Calculated properties

Compound & Symmetry & Case & Method & Remark & ρ(300 K) [micro-ohm cm] & lab value \\
\hline
YZrInGa & P4mm & on the lattice of ScZrInGa & PBEsol & - & 30.4 & - \\
C15 ZrCo$_{2}$ & Fd$\bar{3}$m & +0.8% uniaxial strain along [001] & PBEsol & - & 42.8 & - \\
cubic TiRh$_{7}$ & Fm$\bar{3}$m & - & PBEsol & - & 7.9 & - \\
orthorhombic Ti$_{2}$LiAl$_{3}$ & Cmmm & on the lattice of Ti2ZnAl3 & r2SCAN & - & 18.5 & - \\
trigonal TiMoN$_{2}$ & P312 & - & PBEsol & - & 44.4 & - \\
rhombohedral V$_{3}$Nb$_{3}$Ir$_{2}$ & R32 & - & PBEsol & - & 36.9 & - \\
HfScCu & I4mm & - & PBEsol & doubtful & 105.4 & - \\
tetragonal Y$_{3}$Ga & P4/mmm & - & r2SCAN & - & 84.1 & - \\
Ru7Rh & Cmm2 & - & r2SCAN & - & 9.7 & - \\
cubic PtAlSn & F$\bar{4}$3m & - & r2SCAN & - & 8.8 & - \\
beta-lithium aluminide & Fd$\bar{3}$m & +2.25% biaxial strain in the (110) plane & r2SCAN & doubtful: two programs disagree under PBEsol & 38.3 & unstrained LiAl (Fd-3m): resistivity 27 μΩ cm (295 K) \\
VWCN & Amm2 & - & r2SCAN & doubtful & 19.5 & - \\
PdNi3Si4 & Amm2 & +2% biaxial strain in the (100) plane, other dimensions held & PBEsol & - & 13.6 & - \\
hexagonal LaPtCu$_{4}$ & P$\bar{6}$m2 & on the lattice of SrPtCu4 & PBEsol & - & 20.1 & - \\
tetragonal TaCu$_{2}$ & I4/mmm & - & PBEsol & - & 16.8 & - \\
trigonal Ta$_{5}$W$_{4}$ & P$\bar{3}$m1 & - & PBEsol & - & 8.6 & - \\
cubic TiAgZnAl & F$\bar{4}$3m & - & PBEsol & - & 48.9 & - \\
hexagonal RuCuAl$_{2}$ & P6$_{3}$mc & - & r2SCAN & - & 23.8 & - \\
cubic Rh$_{7}$Al & Fm$\bar{3}$m & - & r2SCAN & - & 8.1 & - \\
hexagonal V$_{4}$InZnC$_{2}$ & P$\bar{6}$m2 & - & PBEsol & - & 31.3 & - \\
orthorhombic HfTaSi & Fmmm & - & r2SCAN & - & 28.1 & - \\
tetragonal ZrMoN & P4/nmm & +0.5% uniaxial strain along [110] & PBEsol & - & 17.8 & - \\
tetragonal LaPt$_{3}$B & P4mm & - & r2SCAN & - & 8.6 & - \\
trigonal Ti$_{4}$CAs$_{2}$N & P$\bar{3}$m1 & on the lattice of Ti4CSb2N & r2SCAN & - & 62.8 & - \\
ZnAl3 & I4/mmm & - & PBEsol & - & 3.6 & - \\
tetragonal V$_{3}$Sn & P4/mmm & - & PBEsol & - & 39.0 & - \\
tetragonal ScTiP$_{2}$ & I4$_{1}$/amd & - & PBEsol & - & 31.7 & - \\
Hf2GaC & R-3m & - & r2SCAN & - & 17.7 & - \\
Ni2AuGa & P4/mmm & - & r2SCAN & - & 31.6 & - \\
tetragonal NiAuSn$_{4}$ & P4/mmm & - & r2SCAN & - & 14.2 & - \\
tetragonal yttrium platinum borocarbide (YPt$_{2}$B$_{2}$C) & I4/mmm & - & r2SCAN & - & 48.5 & - \\
Ti2S & P-3m1 & - & r2SCAN & - & 34.9 & Ti2S (Pnnm): resistivity 300 μΩ cm (293 K) \\